Tl2SnSb2S6 in P-3, no. 147 was studied in r2SCAN+rVV10, where its cell volume per atom equals 26.8 Å³/atom.

Within r2SCAN+rVV10, Ag2SnSeS2 in Cmc21, no. 36 is found to have a cell volume per atom of 25.1 Å³/atom.

Within r²SCAN, NiPd2Sn4 in C2/m, no. 12 is found to have a cell volume per atom of 19.7 Å³/atom.

HfV2O6 in P42/mnm, no. 136 was studied in HSE06, where its cell volume per atom equals 10.6 Å³/atom.

Within r2SCAN+rVV10, rock-salt PbTe in Fm-3m is found to have a cell volume per atom of 34.2 Å³/atom. Experiment gives PbTe (Fm-3m) a volume of 29.18 Å³/atom (diffraction).

Within r²SCAN, Rb3BiO4 in R3c, no. 161 is found to have a cell volume per atom of 22.1 Å³/atom.

Within r2SCAN+rVV10, LaY2TaO7 in Cmcm, no. 63 is found to have a cell volume per atom of 13.7 Å³/atom.

Within r²SCAN, 2H-AgGaO2 in P63/mmc is found to have a cell volume per atom of 12.0 Å³/atom. As measured, AgGaO2 (Pna21) has a volume of 13.59 Å³/atom (293 K, diffraction).

La2IrO6 in P21/c, no. 14 was studied in r²SCAN, where its cell volume per atom equals 14.7 Å³/atom.

Within r2SCAN+rVV10, Y3Bi2Te in Immm, no. 71 is found to have a cell volume per atom of 30.5 Å³/atom.

Y3Ag4Sn4 in C2/m, no. 12 was studied in r²SCAN, where its cell volume per atom equals 23.2 Å³/atom.

Fe3Sn7 in Im-3m, no. 229 was studied in r²SCAN, where its cell volume per atom equals 21.0 Å³/atom.

ordered Ta0.5Nb0.5O2 in C2/m, no. 12 was studied in HSE06, where its cell volume per atom equals 13.5 Å³/atom.

CuIn2AsTe2 in Cm, no. 8 was studied in r2SCAN+rVV10, where its cell volume per atom equals 29.3 Å³/atom.

Sb2SiO5 in C2/c was studied in HSE06, where its cell volume per atom equals 14.2 Å³/atom.

Within r2SCAN+rVV10, Y5SiTe4 in I4/m is found to have a cell volume per atom of 28.4 Å³/atom.